First-principles data

LDA predicts that KMnO2 [No. 122] has a maximum site-projected spin moment of 3.330 μ_B.
PBE predicts that ScCdInO4 [Imma] (-3% uniaxial strain along [100]) has a distance from In to its farthest first-shell neighbor of 2.241 Å and an average strain perpendicular to the loading direction of 0.919 %.
rev-vdW-DF2 gives Pt [Fm-3m] a volume per atom of 15 Å3/atom. Measurements on it find a volume of 15.08 Å³/atom (diffraction).
SCAN predicts that FeBrCl [No. 129] has a net magnetization of 1.3 μB per atom.
PBE gives Pb4Sn3Te7 [C2/m] (+2% uniaxial strain along [100]) a harmonic mean of the directional hole effective masses of 0.091 m_e, a total energy per atom referenced to zero strain of 3.451 meV atom⁻¹ and a uniaxial stress (+ tensile, − compressive) of 1.579 GPa.
SevenNet-l3i5 (machine-learned potential) predicts that Sr2ZrTiO6 [No. 99] has a volume per atom of 14 Å3/atom.
PBE+D4 gives MgCd2ZnO4 [No. 6] (under biaxial strain of -1.6% in the (100) plane) a harmonic mean of the directional hole effective masses of 0.381 m_e.
PET-MAD-S 1.6+D3(BJ) (machine-learned potential) predicts that ordered Ga0.5Al0.5P [No. 156] has a minimum optical phonon frequency ω_min at the Γ point (imaginary modes negative) of 96.04 cm^-1.
PBEsol gives VNbO4 [No. 7] (under biaxial strain of +0.8% in the (001) plane) a distance from Nb to its farthest first-shell neighbor of 2.082 Å and a (001) out-of-plane strain of -0.688 %.
PBEsol+D3 gives ZnGa6SiN8 [No. 6] (P = 9 GPa) a calculated lowest direct bandgap of 1.892 eV.
LDA gives HfTi3AlN3 [P-3m1] (+1.2% uniaxial strain along [0001]) a total energy per atom referenced to zero strain of 1.669 meV atom⁻¹ and a uniaxial stress (+ tensile, − compressive) of 3.918 GPa.
r2SCAN predicts that InGaSe3 [No. 194] has a volume per atom of 25 Å3/atom.
SevenNet-0 (machine-learned potential) gives ordered AlP0.25As0.75 [No. 38] a B_0 of 77 GPa.
r2SCAN predicts that anti-Ruddlesden-Popper Ca4Sb2O [No. 139] (ε_biax = -3% in the (001) plane, all other strains zero) has a calculated lowest direct bandgap of 1.416 eV.
HSE06@PBE gives CaSrO4 [I422] (+3% uniaxial strain along [001], other dimensions held) a calculated lowest direct bandgap of 4.895 eV.
PBEsol gives PbTi3O8 [No. 65] a heat of formation of -2.5 eV per atom.
PBE predicts that TiSi2C3 [No. 119] (under biaxial strain of +2% in the (001) plane) has a volume per atom of 12 Å3/atom.
r2SCAN gives gaspéite (nickelous carbonate) (+1% strain applied along the [11-20] axis) (remark: doubtful) a harmonic mean of the directional hole effective masses of 3.381 m_e.
r2SCAN predicts that an ultrathin sheet of GeSe2 (germanium(IV) selenide) (in-plane ε_xx = ε_yy = +0.8%) has an electron affinity of 5.8 eV.
PBEsol gives Ba2CuTe3 [No. 174] (remark: doubtful: it includes the strain energy of another functional's geometry) a heat of formation of -0.7 eV per atom.
PBEsol gives Fe3Co3Pd2Ni4 [No. 8] (+2.4% strain applied along the [100] axis) a distance from Ni to its farthest first-shell neighbor of 2.625 Å and an average strain perpendicular to the loading direction of -0.723 %.
MS2 gives Mg2TlCd [F-43m] a density of electronic states g(E) within roughly 0.2 eV on either side of the Fermi level of 0.449 states/eV per atom.
PBE+D3 gives ordered AlAs0.5Sb0.5 [No. 160] a B_0 of 59 GPa.
PBEsol predicts that BiRuO3 [No. 161] (+1.2% strain applied along the [0001] axis) has a volume per atom of 12 Å3/atom.
PBE+D3(BJ) predicts that VSn3S6Se2 [No. 10] has a d_min(V–first shell) of 2.424 Å and a distance from V to its farthest first-shell neighbor of 2.497 Å.
r2SCAN gives Ba2SrTi3O9 [No. 25] (+2% uniaxial deformation along [010], cell otherwise fixed) a total energy per atom referenced to zero strain of 4.546 meV atom⁻¹ and a uniaxial stress (+ tensile, − compressive) of 5.579 GPa.
PET-OMat-S (machine-learned potential) gives zinc-blende Si0.5Ge0.5 a transverse sound velocity v_t of the polycrystalline aggregate of 3.739 km/s and a θ_D from elastic constants of 439.1 K.
SevenNet-l3i5+D3(BJ) (machine-learned potential) gives In4Ga3As7 [R3m] (remark: without LO-TO splitting) a top zone-centre optical mode of 237 cm^-1.
r²SCAN+SOC gives SnSSe [P-3m1] (on the lattice of MoSSe) a density of states at the Fermi energy of 0.464 states/eV per atom.
PBE gives WPt3 [No. 139] a heat of formation of -0.2 eV per atom.
rigid-ion Morse (force field) gives SrCaZrTiO6 [No. 113] a volume per atom of 13 Å3/atom.
PBE gives an ultrathin sheet of PbI2 (lead diiodide) a unit cell dimension a of 4.665 Å, an average nearest-neighbour interatomic distance of 3.275 Å and a thickness d from the bottommost to the topmost atom of 3.724 Å.